Computed values

According to PBEsol, ZrHfN2 in No. 123 (+2.4% biaxial strain in the (001) plane, other dimensions held) has a calculated energy gap of 0.00 eV.

In the lab, GaN (F-43m) shows a band gap of 3.3 eV (zincblende, 0 K, direct). At the PBEsol+D3(BJ) level, zinc-blende GaN in F-43m shows a calculated energy gap of 1.82 eV.

When AlGaO3 (alloy, R-3c) is measured, the band gap is 6.45 eV (film, XPS energy-loss onset). At the HSE06 level, AlGaO3 in No. 160 (on the lattice of InAlO3) shows a calculated energy gap of 3.22 eV.

According to HSE06, alpha-sodium aluminium hydride has a calculated energy gap of 5.75 eV.

At the r2SCAN level, FeMgO2 in No. 47 (remark: doubtful: so small a gap may close between the k-points) shows a calculated energy gap of 0.07 eV.

According to PBE0@PBE, ZrGa2BaO6 in No. 155 has a calculated energy gap of 5.15 eV.

At the HSE06 level, Al2CO in P-6m2 shows a calculated energy gap of 3.17 eV.

According to GW (G0W0 from PBE), HAuO2 in No. 31 has a calculated energy gap of 3.03 eV.

When RuGe (P213) is measured, the band gap is 0.15 eV (B20 cubic, ceramic, electrical resistivity). At the GW (G0W0 from PBE) level, B20 RuGe in P213 (remark: doubtful: the step to a band edge, which was taken from another method's bands, may not hold here) shows a calculated energy gap of 0.29 eV.

According to LDA, Al2In2N3As in No. 8 (+2.4% uniaxial strain along [010], other dimensions held) has a calculated energy gap of 0.00 eV.

At the PBE+D2 level, AgTi2 in No. 139 (at 4.5 GPa) shows a calculated energy gap of 0.00 eV.

According to r2SCAN+D3(BJ), Sn2ZrHfS8 in No. 6 (-2% biaxial strain in the (001) plane) has a calculated energy gap of 1.08 eV.

At the TPSS level, ZrTiSi4 in Pmmn shows a calculated energy gap of 0.00 eV.

Experimentally, Pb2Cs2Br3I3 (alloy, Pnma) has a band gap of 2.17 eV (film, 295 K, optical absorption). According to PBE0@PBE, Pb2Cs2Br3I3 in No. 65 (-0.75% biaxial strain in the (010) plane) has a calculated energy gap of 2.39 eV.

At the PBE level, HgBaO2 in No. 166 (+1.6% uniaxial strain along [1-100]) shows a calculated energy gap of 2.29 eV.

At the GW (G0W0 from PBE) level, antifluorite Li2Te in Fm-3m shows a calculated energy gap of 3.73 eV.

According to PBEsol, AgLi2CuS2 in P-6m2 (at 8 GPa) (remark: doubtful: the gap is so narrow that the bands may be crossed or inverted) has a calculated energy gap of 0.07 eV.

According to PBE, HgZn4Se4Te in Imm2 (-1.2% biaxial strain in the (001) plane) has a calculated energy gap of 0.34 eV.

In the lab, SiC (P63mc) shows a band gap of 2.86 eV (6H, 298 K, indirect). According to PBE0@PBE, 6H-carborundum (started as P63mc (form 2)) has a calculated energy gap of 3.61 eV.

Experiment gives GaTe0.5Se0.5 (alloy, monoclinic, C2/m) a band gap of 1.8 eV (nanostructure, photoluminescence). According to HSE06@PBE, Ga2TeSe in No. 187 (P-6m2 order with 30% unlike pairs) has a calculated energy gap of 0.75 eV.

According to HSE06@PBE, Ga2InP3 in No. 146 has a calculated energy gap of 1.53 eV.

According to HSE06, W2S3Se in No. 164 has a calculated energy gap of 1.36 eV.

According to GFN1-xTB (tight binding), GaB5N4P2 in No. 38 (at 3 GPa) (remark: doubtful: the gap is so narrow that the bands may be crossed or inverted) has a calculated energy gap of 0.04 eV.

At the HSE06 level, InScGaN3 in No. 156 shows a calculated energy gap of 2.60 eV.